{"compound": "GeBiSbSe4", "system": "sheet", "method": "DFT (LDA)", "wavenumber of the lowest-lying optical phonon at the Brillouin zone centre (negative if imaginary) [cm-1]": 38.81}
{"compound": "SrGa2", "space_group": "P6/mmm", "system": "-0.8% uniaxial strain along [1-100]", "method": "PET-OMAD-S (machine-learned potential)", "remark": "without LO-TO splitting", "highest-frequency Γ mode without LO–TO splitting [cm-1]": 228}
{"compound": "CdZnSe2", "space_group": "P-4m2", "measured": "CdZnSe2 (alloy, F-43m): band gap = 2.1 eV (experimental value quoted from Adachi's 2009 compilation)", "method": "HSE06@PBE", "calculated Eg^dir [eV]": 1.720}
{"compound": "ZnIn2Se4", "space_group": "Aem2", "measured": "ZnIn2Se4 (I-4): volume = 26.60 Å³/atom (diffraction)", "method": "DFT-PBE", "volume per atom [Å3/atom]": 28.6}
{"compound": "PdNi6", "space_group": "Immm", "method": "DFT-PBE", "DOS near EF (about ±0.2 eV) [states/eV per atom]": 1.576, "spin polarisation near the Fermi level [%]": -79.57, "largest on-site spin moment [Bohr magnetons]": 0.714}
{"compound": "GaSe", "system": "sheet", "method": "DFT-r2SCAN", "average in-plane Young's modulus of the sheet [N/m]": 77.51}
{"compound": "CdZn9", "space_group": "Amm2", "system": "-1.5% (001) biaxial strain", "method": "DFT-r2SCAN", "remark": "doubtful: the k-mesh, or the interpolation on it, may be too coarse", "DOS near EF (about ±0.2 eV) [states/eV per atom]": 0.203}
{"compound": "Tl3ClBr2", "space_group": "P-6m2", "method": "DFT-PBEsol", "a [Å]": 4.412, "cell parameter along the c axis [Å]": 11.96, "mass per unit volume [g/cc]": 6.655, "⟨dNN⟩ [Å]": 3.218, "shortest center-to-vertex distance in the Cl coordination polyhedron [Å]": 3.169, "first-shell Cl bond distance (max.) [Å]": 3.169}
{"compound": "rock-salt PbTe", "space_group": "Fm-3m", "measured": "volume = 29.18 Å³/atom (diffraction)", "method": "SCAN", "volume per atom [Å3/atom]": 34.1}
{"compound": "ZrPb2O6", "space_group": "C222", "method": "DFT-PBE", "remark": "doubtful", "reciprocal of the direction-averaged inverse hole effective mass [m_e]": 7.090}
{"compound": "MoTiSe4", "space_group": "P-6m2", "method": "PBE+D3(BJ)", "mass per unit volume [g/cc]": 6.271, "⟨dNN⟩ [Å]": 2.540, "a [Å]": 3.356, "cell parameter along the c axis [Å]": 12.48, "average nearest-neighbor distance at the 6-coordinate Ti site [Å]": 2.537}
{"compound": "Pd4GeTi", "space_group": "P-6m2", "method": "SevenNet-l3i5 (machine-learned potential)", "formation energy [eV/atom]": -0.55}
{"compound": "Be5Zn", "space_group": "P6/mmm", "system": "in the Be5Sc lattice", "method": "PET-OMAD-S (machine-learned potential)", "K0 [GPa]": 69}
{"compound": "MnAs", "space_group": "P6_3/mmc", "system": "B4-type starting model", "method": "DFT-PBE", "remark": "not the ground state; doubtful: it includes the strain energy of another functional's geometry", "ΔE (vs. Pnma phase) [meV/atom]": 288.0}
{"compound": "beta-Sn3N4", "space_group": "P6_3/m", "method": "PET-OMAD-S (machine-learned potential)", "remark": "without LO-TO splitting", "highest-frequency Γ mode without LO–TO splitting [cm-1]": 755}
{"compound": "Se", "space_group": "Pm-3m", "method": "DFT-PBEsol", "DOS near EF (about ±0.2 eV) [states/eV per atom]": 0.478, "average Fermi velocity [10⁵ m/s]": 16.46}
{"compound": "WMoRu6", "space_group": "P-6m2", "method": "DFT-PBEsol", "DOS near EF (about ±0.2 eV) [states/eV per atom]": 1.007}
{"compound": "Hf3ZrSe8", "system": "sheet, uniaxial Δa/a0 = +6% at fixed transverse dimensions, with a the shortest lattice vector", "method": "DFT-PBEsol", "calculated Eg^dir [eV]": 0.580}
{"compound": "AgMnO2", "space_group": "Cmcm", "method": "MACE-MPA-0 (machine-learned potential)", "Voigt–Reuss–Hill shear modulus [GPa]": 38.73, "E_Hill [GPa]": 102.9}
{"compound": "TlGaSSe", "system": "sheet", "method": "DFT-PBEsol", "⟨dNN⟩ [Å]": 2.529, "thickness d from the bottommost to the topmost atom [Å]": 5.051, "a [Å]": 3.833, "average nearest-neighbor distance at the 4-coordinate Tl site [Å]": 2.574}
{"compound": "HfZrN2", "space_group": "P-6m2", "system": "+1.6% (0001) biaxial strain", "method": "DFT-PBE", "DOS near EF (about ±0.2 eV) [states/eV per atom]": 0.242}
{"compound": "Na6SbBi", "space_group": "P-6m2", "system": "under uniaxial strain of -1% in the [0001] direction", "method": "PBE0", "calculated Eg^dir [eV]": 1.256}
{"compound": "Pb2SnTiO6", "space_group": "Pmm2", "method": "r2SCAN0", "calculated band-gap energy [eV]": 4.13}
{"compound": "Cu2PbSnSe4", "space_group": "I-4", "method": "DFT-PBE", "volume per atom [Å3/atom]": 27.6}
{"compound": "brucite-type H2NiO2", "measured": "ordered moment = 2 μB (beta, brucite type, powder, for Ni, neutron diffraction)", "method": "LDA+U", "elastic stiffness constant C44 [GPa]": 43.52, "largest on-site spin moment [Bohr magnetons]": 1.679, "νH": 0.252}
{"compound": "Ga2AlN3", "space_group": "Imm2", "system": "under uniaxial strain of +2% in the [010] direction", "measured": "Ga2AlN3 (alloy, P63mc): band gap = 4.09 eV (film, photoluminescence peak)", "method": "DFT-PBEsol", "calculated Eg^dir [eV]": 2.313}
{"compound": "MgCdMnO3", "space_group": "P3m1", "system": "in the MgCdZnO3 lattice", "method": "DFT-PBEsol", "magnetization M [Bohr magnetons per atom]": 0.81}
{"compound": "GaB2N2Sb", "space_group": "Cm", "system": "at p = 2 GPa", "method": "rVV10", "first-shell Ga bond distance (max.) [Å]": 1.980, "relative volume variation [%]": -8.349}
{"compound": "Li2SbOF5", "space_group": "P3_1", "method": "HSE06@PBE", "calculated band-gap energy [eV]": 4.43}
{"compound": "cubic SrRuO3", "measured": "SrRuO3 (Pnma): ordered moment = 1.4 μB (for Ru, neutron powder diffraction)", "method": "vdW-DF-C09", "DOS near EF (about ±0.2 eV) [states/eV per atom]": 0.651, "spin polarisation near the Fermi level [%]": 12.75, "largest on-site spin moment [Bohr magnetons]": 0.883}
{"compound": "Cs2SrPbCl6", "space_group": "P4/mmm", "system": "in the Cs2BaPbCl6 lattice", "method": "HSE06@PBE", "calculated Eg^dir [eV]": 3.712}
{"compound": "SnSi7C8", "space_group": "P3m1", "system": "under uniaxial strain of -3% in the [11-20] direction", "method": "HSE06@PBE", "calculated band-gap energy [eV]": 1.04}